{"compound": "Mg1 Mn7 S4 Se4", "space_group": "P3m1, #156", "system": "at the lattice parameters of MgZn7S4Se4", "method": "PBEsol+DMFT", "calculated bandgap energy [eV]": 2.59}
{"compound": "Ir1 Mg1 Ru1 Sn1", "space_group": "F-43m, #216", "method": "M06-SX", "calculated bandgap energy [eV]": 0.00}
{"compound": "CrRu2Ir6", "space_group": "C2/m", "system": "+0.8% biaxial strain in the (001) plane", "method": "r2SCAN meta-GGA", "calculated bandgap energy [eV]": 0.00}
{"compound": "Cu2SnS2Te", "space_group": "Imm2", "method": "GW (G₀W₀@HSE06)", "calculated bandgap energy [eV]": 0.55}
{"compound": "Heusler Co2MnGa", "space_group": "Fm-3m, #225", "system": "under uniaxial strain of -0.8% in the [110] direction", "measured": "unstrained Co2MnGa (L2_1 full Heusler, Fm-3m): band gap 0 eV (metallic, no gap)", "method": "MGGAC", "calculated bandgap energy [eV]": 0.00}
{"compound": "vacancy-ordered double perovskite Cs2PtCl6", "space_group": "Fm-3m, #225", "system": "under uniaxial strain of +0.8% in the [110] direction", "measured": "unstrained Cs2PtCl6 (Fm-3m): optical gap 2.16 eV (powder)", "method": "vdW-DF3-opt1", "calculated bandgap energy [eV]": 1.73}
{"compound": "As1 C2 Ge1 Mo4", "space_group": "P-6m2, #187", "system": "at the lattice parameters of Cr4GeC2As", "method": "r2SCAN meta-GGA", "calculated bandgap energy [eV]": 0.00}
{"compound": "Mg2 Pb1 Sn1 Te4", "space_group": "P2/m, #10", "method": "M06-SX", "calculated bandgap energy [eV]": 0.42}
{"compound": "Bi1 Nb1 O4", "space_group": "P-1, #2", "system": "(010) in-plane biaxial strain of +0.5%", "measured": "unstrained Bi1 Nb1 O4 (P-1): band gap 3.36 eV (powder, diffuse reflectance)", "method": "DFT (PBEsol)", "calculated bandgap energy [eV]": 2.65}
{"compound": "Hg1 Mg1 Te3 Zn1", "space_group": "Imm2, #44", "system": "sheared by +3.6% between the [010] and [001] axes", "method": "DFT (PBEsol)", "calculated bandgap energy [eV]": 0.62}
{"compound": "Ag1 Sb1 Se1", "space_group": "Pnma, #62", "system": "under uniaxial strain of +1.6% in the [001] direction, other dimensions fixed", "method": "DFT (PBEsol)", "calculated bandgap energy [eV]": 0.00}
{"compound": "C32H30O8S2", "space_group": "P-1, #2", "system": "at a pressure of 1.5 GPa", "method": "rev-vdW-DF2", "calculated bandgap energy [eV]": 0.70}